DFT results

- Er2Yb3Mg4 (I4mm): PBE volume per atom 28.8 Å3/atom
- RbOH (rubidium hydroxide) (P4mm): r2SCAN+rVV10 volume per atom 14.7 Å3/atom
- Pu2Pt3Si5 (Ibam): r2SCAN volume per atom 17.3 Å3/atom
- KFe4S5 (C2/m): r2SCAN volume per atom 24.2 Å3/atom
- CrF3 (chromium(III) fluoride) (Pm-3m): r2SCAN+U volume per atom 13.8 Å3/atom
- La2MgZrO6 (P21/c): r2SCAN volume per atom 13.3 Å3/atom
- Pt4CuAl3 (Cmmm): PBE volume per atom 14.4 Å3/atom
- Li3Cu5S5 (P3m1): r2SCAN volume per atom 15.4 Å3/atom
- CaCdS2 (P3m1): r2SCAN volume per atom 24.7 Å3/atom
- Y3SbTe3 (R3m): r2SCAN+rVV10 volume per atom 33.2 Å3/atom
- Sr3NiIrO6 (R-3c): r2SCAN volume per atom 13.4 Å3/atom
- LiLaB2O5 (C2): r2SCAN volume per atom 11.2 Å3/atom
- Cs2GeF6 (Fm-3m): r2SCAN volume per atom 20.1 Å3/atom; vs experimental value: volume 20.18 Å³/atom (diffraction)
- NdSn3Sb5 (P3m1): PBEsol volume per atom 29.8 Å3/atom
- CaFe3Tc4O12 (Im-3): r2SCAN volume per atom 10.9 Å3/atom
- RbKO (F-43m): r2SCAN+rVV10 volume per atom 23.1 Å3/atom